Within SevenNet-0 (machine-learned potential), K2SnH5F (I4mm) is found to have a shear modulus (Hill average) of 7.89 GPa, a Young's modulus (Hill average) of 20.05 GPa, an elastic constant C11 of 20.36 GPa, an elastic constant C12 of 7.51 GPa, an elastic constant C13 of 12.78 GPa and an elastic constant C33 of 31.10 GPa.
Experimentally, Ag (Fm-3m) at ambient pressure has a volume of 17.05 Å³/atom (293 K, diffraction). Within AM05, body-centered cubic Ag (P = 2.5 GPa) is found to have a volume of 16.6 Å³/atom.
Within N12, Ir2Pb (Pnma, No. 62) is found to have a calculated band gap of 0.00 eV.
Within DFT-r2SCAN, ScRuZn5 (P4/mmm) (+1.2% biaxial strain in the (001) plane) is found to have a lattice constant a of 4.391 Å, a lattice constant c of 6.067 Å, a density of 6.712 g/cm³, a mean distance to the nearest neighbour of 2.616 Å, a shortest distance from Sc to its first shell of neighbours of 2.817 Å and a strain normal to the (001) plane of -1.683 %.
Within EAM (force field), Ag7Al3 (C2/m, No. 12) is found to have a shear modulus (Hill average) of 30.84 GPa, a Young's modulus (Hill average) of 83.85 GPa, a Poisson's ratio (Hill average) of 0.359, a longitudinal speed of sound in a polycrystal of 4.126 km/s, a transverse speed of sound in a polycrystal of 1.933 km/s and an elastic Debye temperature of 252.8 K.
y-O7Si2Y2 (-0.5% equibiaxial strain in (010)) was studied in DFT-r2SCAN, where its electron effective mass equals 0.49 m_e.
ordered Si0.125Ge0.875 (P-4m2, No. 115) (uniaxially strained by +3% along [001]) was studied in AM05, where its calculated band gap equals 0.00 eV.
C4O7S (R3, No. 146) was studied in DFT-r2SCAN, where its calculated smallest direct gap equals 2.778 eV.
CuFePt (Imm2, No. 44) (FM configuration) was studied in AM05, where its calculated band gap equals 0.00 eV.
Within r²SCAN+rVV10, CaH2S2 (P-3m1) is found to have a shear modulus (Hill average) of 10.93 GPa, a Young's modulus (Hill average) of 27.95 GPa, an elastic constant C11 of 44.60 GPa, an elastic constant C12 of 24.15 GPa and an elastic constant C13 of 9.60 GPa.
Co2Ni3Pd3 (P2/m, No. 10) was studied in DFT-PBEsol, where its lattice constant a equals 4.399 Å, its lattice constant b equals 2.613 Å, its lattice constant c equals 8.608 Å, its density equals 10.53 g/cm³, its mean distance to the nearest neighbour equals 2.514 Å and its β of the conventional cell equals 102.1 °.
Experimentally, O2Si (amorphous) has an electron mass of 0.5 m_e (film, tunnelling effective mass, thermally grown thin oxide, Fowler-Nordheim tunnelling). O2Si (Ama2, No. 40) was studied in DFT-PBEsol, where its electron effective mass equals 0.55 m_e.
GeIr2Ni2Si (P4mm, No. 99) was studied in DFT (LDA), where its density of states within about 0.2 eV of the Fermi level equals 0.846 states/eV per atom.
Within HSEsol, AlAs6Ga4In (Pmm2, No. 25) (at the lattice parameters of InGa4AlP6) is found to have a calculated band gap of 1.72 eV.
Within optB88-vdW, SeTeTi (P21/m, No. 11) (remark: doubtful: it includes the strain energy of another functional's geometry) is found to have a formation energy of -1.00 eV/atom.
Within DFT-r2SCAN, CuNi2Rh3 (P3m1, No. 156) is found to have a lattice constant a of 2.644 Å, a lattice constant c of 12.55 Å, a density of 10.71 g/cm³ and a mean distance to the nearest neighbour of 2.556 Å.